Task: estimate the PBE result for a two-dimensional (2D) nanosheet of Au$_{2}$STe$_{2}$.
Answer: energy of formation 0.14 eV per atom

Task: estimate the LDA result for RuCo5 (space group P-3m1) (-3.6% biaxial strain in the (0001) plane).
Answer: density of states within about 0.4 eV of the Fermi level 1.161 states/eV per atom, spin polarisation near the Fermi level -23.47 % and largest spin moment on one atom 1.534 μB

Task: estimate the WC result for L12 Cu$_{3}$Pd (remark: doubtful).
Answer: mean Fermi velocity 6.911 10⁵ m/s

Task: estimate the PBE+D3 result for Br$_{2}$PRb$_{5}$ (space group P4/mmm).
Answer: computed smallest direct gap 0.642 eV

Task: estimate the PBE0 result for ordered CdS$_{0.25}$Te$_{0.75}$ (space group Pmm2).
Answer: computed smallest direct gap 2.071 eV

Q: What does LDA give for zinc-blende InP (space group F-43m)?
A: The volume is 24.6 Å³ per atom.
Experimentally, InP (F-43m) has a volume of 25.03 Å³/atom (diffraction).

Q: What does MACE-MPA-0 (machine-learned potential) give for Ni2GaSb (space group Pmn21) (+2.4% uniaxial strain along [001])?
A: The energy relative to the unstrained cell is 0.803 meV/atom and the uniaxial stress, positive in tension is 0.670 GPa.

Task: estimate the PBEsol result for Ag2CuIn (space group P3m1) (at 2 GPa).
Answer: density of states within about 0.4 eV of the Fermi level 0.296 states/eV per atom